DFT results

## sulvanite-type Cu3TaSe4, under uniaxial strain of +2.4% in the [111] direction
optB88-vdW results
V/N: 24 Å3/atom

## HfCoNiSi2 (Cmme, orthorhombic)
DFT-PBE results
remark: doubtful: it includes the strain energy of another functional's geometry
formation energy from the elements: -0.7 eV atom⁻¹

## ordered W0.75Mo0.25B2 (P3m1, trigonal), under uniaxial strain of -1.6% in the [0001] direction
MACE-MPA-0 (machine-learned potential) results
strain energy E_s: 3.761 meV atom⁻¹
uniaxial stress (tension positive): -8.117 GPa

## WAsI (P-6m2, hexagonal)
DFT-PBE results
remark: doubtful: it includes the strain energy of another functional's geometry
formation energy from the elements: 0.5 eV atom⁻¹

## LuPO4 (P6222, hexagonal)
DFT-PBEsol results
V/N: 14 Å3/atom
measured: LuPO4 (I41/amd): volume = 11.44 Å³/atom (298 K, diffraction)

## wurtzite ZnTe (P63mc, hexagonal)
DFT-PBEsol results
V/N: 28 Å3/atom
measured: volume = 27.59 Å³/atom (diffraction)

## Mo2NbS5Se, sheet
PET-OMat-S (machine-learned potential) results
formation energy from the elements: -0.9 eV atom⁻¹

## MnFePd (I4mm)
vdW-DF-cx results
N(E) within ~0.4 eV of E_F: 1.179 states/eV per atom
maximum local spin moment: 2.505 Bohr magnetons

## CsAsCl4 (Cmmm, orthorhombic)
HSE06@PBE results
calculated E_g^dir: 3.137 eV

## zinc-blende InP (F-43m, cubic)
DFT-HSE06 results
calculated E_g^dir: 1.286 eV
measured: band gap = 1.35 eV (sphalerite, at Γ)

## In5SbSe9, 2D form
DFT-PBEsol results
formation energy from the elements: -0.4 eV atom⁻¹

## Ba3NP (Pm-3m, cubic)
MACE-MPA-0 (machine-learned potential) results
V/N: 31 Å3/atom

## ordered Sc0.75In0.25N (R-3m, rhombohedral), under uniaxial strain of -3% in the [0001] direction
DFT-PBEsol results
strain energy E_s: 11.78 meV atom⁻¹
uniaxial stress (tension positive): -10.59 GPa

## MnCoPt6 (P4mm, tetragonal)
DFT-PBEsol results
formation energy from the elements: -0.2 eV atom⁻¹

## RuCoNi (I4mm, tetragonal)
DFT-PBEsol results
remark: doubtful
magnetic moment: 0.4 μB/atom

## wurtzite GaN (P63mc), +2% uniaxial strain along [1-100], other dimensions held
DFT-PBE results
calculated E_g^dir: 1.763 eV
measured: unstrained GaN (P63mc): band gap = 3.45 eV (298 K, direct)

## KGdIr2S6 (P4/mmm, tetragonal)
DFT-PBE results
V/N: 20 Å3/atom

## Sn2ScTaO6 (Fm-3m, cubic), at 10 GPa
DFT-PBEsol results
V/N: 12 Å3/atom

## InAlSb2 (P3m1)
CHGNet 0.3.0 (machine-learned potential) results
c44: 1.57 GPa
Poisson's ratio ν_H in the Hill approximation: 0.460
Vickers hardness (empirical model): 0.378 GPa
longitudinal sound velocity v_l (polycrystalline): 2.642 km/s
polycrystalline transverse sound velocity: 0.721 km/s
Debye temperature from elastic constants: 76.18 K

## RuCo3Si8 (R-3m), at 6 GPa
DFT-r2SCAN results
unit cell dimension a: 3.718 angstrom
lattice constant c: 38.19 angstrom
ρ_calc: 5.476 g/cm³
average nearest-neighbor distance: 2.269 angstrom
shortest Si nearest-neighbour distance: 2.215 angstrom
longest Si bond length in the first coordination shell: 2.663 angstrom

## delafossite CuInO2, +1% equibiaxial strain in (0001)
PET-OMat-S+D3(BJ) (machine-learned potential) results
V/N: 14 Å3/atom
measured: unstrained CuInO2 (R-3m): volume = 13.60 Å³/atom (diffraction)

## EuZrSe3 (Pnma, orthorhombic)
PBE+U results
formation energy from the elements: -1.9 eV atom⁻¹

## SnPbGe2 (R3m, rhombohedral), under uniaxial strain of +0.5% in the [0001] direction
RPBE results
N(E) within ~0.2 eV of E_F: 0.145 states/eV per atom
strain energy E_s: 0.178 meV atom⁻¹
uniaxial stress (tension positive): 0.314 GPa

## Cr3Ga (Pm-3n, cubic)
DFT-PBE results
N(E) within ~0.2 eV of E_F: 0.660 states/eV per atom

## TaNbVN3 (P-6m2, hexagonal), P-6m2-type order, 14% pairs of dissimilar atoms
PET-MAD-S 1.6 (machine-learned potential) results
polycrystalline transverse sound velocity: 4.779 km/s
Debye temperature from elastic constants: 724.8 K

## TiVGe2Si2 (F222, orthorhombic)
PET-MAD-S 1.6 (machine-learned potential) results
remark: without LO-TO splitting
highest optical phonon frequency at Γ: 370 cm-1

## ordered Ga0.4Al0.6P0.6As0.4 (Cm, monoclinic), -1.5% equibiaxial strain in (100)
DFT-PBE results
unit cell dimension a: 13.13 angstrom
cell length b: 3.901 angstrom
lattice constant c: 9.552 angstrom
ρ_calc: 3.583 g/cm³
average nearest-neighbor distance: 2.386 angstrom
shortest Al nearest-neighbour distance: 2.372 angstrom

## In2Ga3Al3N8 (Pm), +1.12% shear strain between [001] and [010]
DFT-PBE results
remark: doubtful: the differences between the cells may be largely numerical noise or rounding
hole eff. mass (directional harmonic avg.): 0.582 m₀

## SnZnO2 (C2/m, monoclinic)
rev-vdW-DF2 results
CBM effective mass: 0.15 m₀

## NiPtAgAl (F-43m, cubic)
PET-OMat-S (machine-learned potential) results
softest optical mode frequency at q = 0 (negative if unstable): 120.9 cm-1

## Hf2InS3 (P-3m1)
PET-OMat-S (machine-learned potential) results
formation energy from the elements: -1.2 eV atom⁻¹

## anatase TiO2, +2% biaxial strain parallel to (001), zero out-of-plane strain
PET-MAD-S 1.6+D3(BJ) (machine-learned potential) results
strain energy E_s: 12.90 meV atom⁻¹
⟨σ_∥⟩ (tension positive): 8.698 GPa